DFT results

Calculations on LiAgMn2O4 [P2/m] (on the lattice of LiAgNi2O4) with DFT-PBE yield an average DOS within approximately ±0.2 eV of the Fermi level of 0.503 states/eV per atom, an electron spin polarization in an energy window around EF of 17.96 % and a maximum spin magnetic moment on a single atom of 3.977 Bohr magnetons.
Calculations on cubic MoCo2 [Fd-3m, No. 227] (+2.4% biaxial strain in the (001) plane) with r²SCAN+rVV10 yield an average DOS within approximately ±0.2 eV of the Fermi level of 0.972 states/eV per atom, an electron spin polarization in an energy window around EF of -23.05 % and a maximum spin magnetic moment on a single atom of 1.813 Bohr magnetons.
With DFT-PBEsol, we obtain for tetragonal Ba2ZrTiO6 [P4/mmm, No. 123] a calculated band-gap energy of 2.18 eV. In experiments on Ba2ZrTiO6 (alloy, Pm-3m), the band gap is 3.3 eV (diffuse reflectance).
Calculations on vacancy-ordered double perovskite cesium hexachlorotungstate(IV) with DFT-PBE yield a calculated band-gap energy of 0.00 eV.
With PET-OMat-S (machine-learned potential), we obtain for beta-InGaO3 (+1.6% biaxial strain in the (001) plane, other dimensions held) a total energy per atom referenced to zero strain of 6.153 meV/atom and an average in-plane stress (tensile positive) of 4.606 GPa.
Calculations on rutile HfO2 [P42/mnm] (+3% biaxial strain in the (001) plane) with PET-OMat-S (machine-learned potential) yield a total energy per atom referenced to zero strain of 24.37 meV/atom and an average in-plane stress (tensile positive) of 9.860 GPa.
With DFT-PBEsol, we obtain for monoclinic NaSb [P21/c, No. 14] (-0.8% biaxial strain in the (100) plane) an orientationally averaged effective hole mass (harmonic average) of 0.782 m0, a total energy per atom referenced to zero strain of 0.577 meV/atom and an average in-plane stress (tensile positive) of -0.387 GPa.
Calculations on orthorhombic TiZr2Ta5Si4 [Cmm2, No. 35] (-3% uniaxial strain along [010]) with DFT (LDA) yield an average DOS within approximately ±0.4 eV of the Fermi level of 0.572 states/eV per atom and a uniaxial stress σ (positive in tension) of -9.814 GPa.
Calculations on rhombohedral K2MoCl3Br3 [R3m, No. 160] with PET-OMat-S (machine-learned potential) yield an atomic volume of 31.0 Å³ per atom.
With DFT-PBEsol, we obtain for monoclinic In2AlN2P [Pm, No. 6] a lattice parameter along the a axis of 6.224 Å, a length of lattice vector b of 3.548 Å, a cell parameter along the c axis of 8.896 Å, a mass density of 5.343 g/cm³, a mean nearest-neighbour (NN) spacing of 2.109 Å and a cell angle beta (conventional cell) of 92.89 °.
Calculations on tetragonal CaSrSn2O6 [P4/mmm, No. 123] with MACE-MPA-0 (machine-learned potential) yield a heat of formation of -2.28 eV/atom.
Calculations on monoclinic Zn4Se3Te [Cm, No. 8] with Stillinger-Weber (force field) yield a bulk modulus B0 of 74 GPa.
Calculations on YLaSiGeO7 [P1] (+1.2% biaxial strain in the (010) plane) with DFT-HSE06 yield a calculated Eg^dir of 6.121 eV.
With DFT-PBEsol, we obtain for tetragonal tin dioxide (SnO2) [P42/nmc, No. 137] (remark: doubtful: the cell is unstable against strain in DFT) a C11 of 274.1 GPa, a C12 of 249.6 GPa, a C13 of 75.94 GPa, a C33 of 211.4 GPa and a C44 of -16.21 GPa.
With RPBE, we obtain for B2 rubidium iodide (+2% biaxial strain in the (001) plane, other dimensions held) a calculated Eg^dir of 3.404 eV. When unstrained RbI (rocksalt, Fm-3m) is measured, the band gap is 6.1 eV.
With DFT-PBEsol, we obtain for tetragonal perovskite strontium stannate (+0.75% uniaxial strain along [001]) a ⟨ε⊥⟩ of -0.217 %.
With DFT-PBEsol, we obtain for rhombohedral AuSbAsCl [R3m, No. 160] an average DOS within approximately ±0.2 eV of the Fermi level of 0.653 states/eV per atom and a Fermi-surface average of vF of 4.904 10⁵ m/s.
Calculations on orthorhombic AsAl3B4N8 [Pmm2, No. 25] with DFT (LDA) yield an average DOS within approximately ±0.4 eV of the Fermi level of 0.268 states/eV per atom.
With MACE-MPA-0+D3(BJ) (machine-learned potential), we obtain for tetragonal strontium zirconate [I4/mcm, No. 140] an atomic volume of 14.2 Å³ per atom. In experiments on SrZrO3 (Pnma), the volume is 13.79 Å³/atom (diffraction).
Calculations on hexagonal erbium monosulfide (ErS) [P63/mmc, No. 194] with DFT-PBE yield a heat of formation of -2.06 eV/atom.
Calculations on rhombohedral Si5C3 [R3m, No. 160] (at 1 GPa) with PBE+D3(BJ) yield an average DOS within approximately ±0.2 eV of the Fermi level of 0.289 states/eV per atom.
Calculations on Ca2BiTaO6 [Pmm2] with GW (G0W0 from PBE) yield a calculated band-gap energy of 2.51 eV.
Calculations on trigonal Mo2SSe3 [P-3m1, No. 164] (-1.5% biaxial strain in the (0001) plane) with DFT (LDA) yield an orientationally averaged effective hole mass (harmonic average) of 1.046 m0, a total energy per atom referenced to zero strain of 6.842 meV/atom and an average in-plane stress (tensile positive) of -3.929 GPa.
With DFT (LDA), we obtain for Sc2ZrAs2Se2 [Pmmm] a heat of formation of -1.32 eV/atom.
With DFT (LDA), we obtain for tetragonal CdSnO2 [P4mm, No. 99] a calculated band-gap energy of 0.31 eV.
Calculations on cubic lithium oxide (Li2O) [Fm-3m, No. 225] with DFT-PBEsol yield an atomic volume of 8.0 Å³ per atom. Experimentally, it has a volume of 8.26 Å³/atom (diffraction).
With DFT-PBEsol, we obtain for orthorhombic W3GeSn5 [Fmm2, No. 42] (remark: doubtful: it includes the strain energy of another functional's geometry) a heat of formation of 0.30 eV/atom.
Calculations on triclinic Ag2CdGeSe4 [P1, No. 1] with DFT-PBEsol yield an E − E(I-4 ordering) of 9.231 meV/atom.
With DFT (LDA), we obtain for hexagonal K6MnSe4 [P63mc, No. 186] (spins alternating (0001) planes) (remark: doubtful: it includes the strain energy of another functional's geometry) a total energy relative to the ferromagnetically initialized calculation of -4.72 meV per Mn atom.
Calculations on tetragonal ThIr2Si2 [P4/nmm, No. 129] (-1.5% biaxial strain in the (001) plane) with SevenNet-0 (machine-learned potential) yield a total energy per atom referenced to zero strain of 4.282 meV/atom and an average in-plane stress (tensile positive) of -2.674 GPa.
Calculations on tetragonal InBAs2 [P-4m2, No. 115] with PBE+D3(BJ) yield a C44 of 51.69 GPa, a Poisson's ratio νH in the Hill approximation of 0.269, a hardness (Vickers, empirical estimate) of 6.292 GPa, an aggregate compressional wave velocity VP of 4.847 km s⁻¹, a polycrystalline transverse sound velocity of 2.726 km s⁻¹ and a θD from elastic constants of 330.5 K.
With DFT-r2SCAN, we obtain for tetragonal BaPbSn2O6 [P4/mmm, No. 123] (+1% uniaxial strain along [001]) (remark: doubtful) an orientationally averaged effective hole mass (harmonic average) of 1.439 m0.